{"compound": "tetragonal O6SnSr2Ti", "space_group": "P4/mmm", "method": "DFT (PBE)", "volume per atom [Å³ per atom]": 13.0}
{"compound": "monoclinic ordered Sn0.0625Si0.4375Ge0.5", "space_group": "Pm", "system": "-2% biaxial strain in the (100) plane", "method": "PET-OMat-S (machine-learned potential)", "volume per atom [Å³ per atom]": 22.2}
{"compound": "tetragonal C2Sr", "space_group": "I4/mmm", "method": "PET-OMat-S (machine-learned potential)", "volume per atom [Å³ per atom]": 19.2, "experimental value": "volume 19.09 Å³/atom (diffraction)"}
{"compound": "Zr3CN", "space_group": "R3c", "system": "+2% biaxial strain in the (10-10) plane", "method": "DFT (PBE)", "volume per atom [Å³ per atom]": 15.3}
{"compound": "BaB6", "space_group": "Pm-3m", "method": "r2SCAN meta-GGA", "volume per atom [Å³ per atom]": 11.1, "experimental value": "volume 11.11 Å³/atom (diffraction)"}
{"compound": "Al3PAs2", "space_group": "Imm2", "method": "WC", "volume per atom [Å³ per atom]": 22.1}
{"compound": "trigonal AuLiSn2", "space_group": "P-3m1", "method": "r2SCAN meta-GGA", "volume per atom [Å³ per atom]": 22.6}
{"compound": "tetragonal Cu3Ni2", "space_group": "I4/mmm", "method": "MEAM (force field)", "volume per atom [Å³ per atom]": 11.4}
{"compound": "rhombohedral BaLaO6RuSr", "space_group": "R3", "system": "-3% biaxial strain in the (0001) plane", "method": "DFT (PBE)", "volume per atom [Å³ per atom]": 15.6}
{"compound": "rhombohedral GeMgO6SnZn", "space_group": "R3", "system": "at 2 GPa", "method": "rigid-ion Morse (force field)", "volume per atom [Å³ per atom]": 10.4}
{"compound": "trigonal Bi4GeTe7", "space_group": "P-3m1", "method": "DFT-LDA", "volume per atom [Å³ per atom]": 31.5}
{"compound": "SnSi2O6", "space_group": "C222", "method": "PET-OMAD-S (machine-learned potential)", "volume per atom [Å³ per atom]": 16.2}
{"compound": "beta-BiI", "space_group": "C2/m", "system": "+0.5% uniaxial strain along [100]", "method": "r2SCAN+D3(BJ)", "volume per atom [Å³ per atom]": 41.0, "experimental value": "unstrained BiI (C2/m): volume 39.78 Å³/atom (diffraction)"}
{"compound": "orthorhombic AlCu9IrPt", "space_group": "Imm2", "method": "MACE-MPA-0 (machine-learned potential)", "volume per atom [Å³ per atom]": 12.7}
{"compound": "lautite (AsCuS)", "system": "+2% biaxial strain in the (001) plane", "method": "r2SCAN meta-GGA", "volume per atom [Å³ per atom]": 19.6, "experimental value": "unstrained AsCuS (Pnma): volume 19.35 Å³/atom (298 K, diffraction)"}
{"compound": "tetragonal Bi6Ho4Mn3Sb2", "space_group": "P-4m2", "method": "DFT (PBE)", "volume per atom [Å³ per atom]": 26.5}